Compound & Space group & System & experimental value & Functional & Remark & Result \\
\hline
K2Au2SnS4 & C222 & - & K2Au2SnS4 (P-1): volume 26.85 Å³/atom (diffraction) & r²SCAN & - & mean atomic volume 27 Å³/atom \\
Li2TiTe3 & C2/m & - & - & r²SCAN+rVV10 & - & magnetic moment 0.0 μB/atom \\
KAsF6 (potassium hexafluoroarsenate) & R-3 & - & - & AFQMC on cohesion (against r²SCAN) & - & AFQMC correction to E_coh -0.02 eV/atom \\
Ga3Ir & Pm-3n & - & - & GGA-PBE & - & mean atomic volume 15 Å³/atom \\
CaGd2Na2O5 & Cmcm & - & - & GGA-PBE & - & magnetic moment 0.0 μB/atom \\
AuHo & Pm-3m & - & - & GGA-PBE & - & shear modulus G 33.8 GPa; Young's modulus E 90 GPa \\
F7Fe2Rb & P-62m & - & - & r²SCAN+U & - & ΔEf -2.4 eV/atom \\
MnOF2 & Cc & - & - & r²SCAN & - & maximum on-site magnetic moment 2.16 μ_B; magnetization 0.00 T; energy change from FM to the most stable non-FM ordering -62 meV per magnetic atom \\
CeGaI & P-3m1 & - & - & r²SCAN+rVV10 & - & magnetic moment 0.0 μB/atom \\
CuPt2Th & Pnma & - & - & r²SCAN & - & volumetric mass density 15.54 g/cm³; energy above the convex hull of competing phases 70 meV per atom; atomisation energy per atom 6.22 eV/atom; D(EF) 0.44 per eV per atom \\
orthorhombic-II hafnia & - & - & HfO2 (P21/c): volume 11.53 Å³/atom (diffraction) & r²SCAN & - & mean atomic volume 10 Å³/atom \\
KORb & Pnma & - & - & r²SCAN & - & volumetric mass density 3.42 g/cm³; energy above the convex hull of competing phases 40 meV per atom; atomisation energy per atom 2.55 eV/atom \\
BCoW2 & Cmcm & - & - & r²SCAN & - & ΔEf 0.1 eV/atom \\
MgSn6V6 & P6/mmm & - & - & r²SCAN & - & magnetic moment 0.0 μB/atom \\
BIrTa & Pmma & - & - & GGA-PBE & - & ΔEf -0.6 eV/atom \\
Mn2Co3Ge & Immm & - & - & r²SCAN & - & ΔEf -0.2 eV/atom \\
BCsSe3Sn & R3 & - & - & r²SCAN+rVV10 & - & mean atomic volume 31 Å³/atom \\
Fe2MnO6Tc & R3 & - & - & r²SCAN+U & - & volumetric mass density 5.60 g/cm³; energy above the convex hull of competing phases 21 meV per atom \\
GeMnTi & P-62m & - & - & r²SCAN & - & maximum on-site magnetic moment 3.37 μ_B; magnetization 0.66 T; absolute DOS spin polarization at EF 23 %; energy change from FM to the most stable non-FM ordering 59 meV per magnetic atom \\
CaIn2Te4 & I422 & - & - & r²SCAN & - & mean atomic volume 35 Å³/atom \\
Ag2FeBr4 & Pmn21 & - & - & r²SCAN+U+rVV10 & the magnetic order is undecided & magnetic moment 0.0 μB/atom \\
AlKS2 & P-43m & - & - & r²SCAN & - & magnetic moment 0.0 μB/atom \\
CaRuSi & P4/nmm & - & - & r²SCAN & - & volumetric mass density 4.68 g/cm³; atomisation energy per atom 5.07 eV/atom; D(EF) 0.32 per eV per atom \\
BaCuLuSe3 & Cmcm & gap: HSE06, wavelength: 589, thickness: 500 & - & r²SCAN with independent particles and HSE06's gap & - & difference in optical absorption threshold between polarizations 0.54 eV; optical absorption coefficient α at 589 nm 0.00 per μm; theoretical maximum solar cell efficiency for a film 500 nm thick 8.3 %; independent-particle electronic dielectric constant 6.48 \\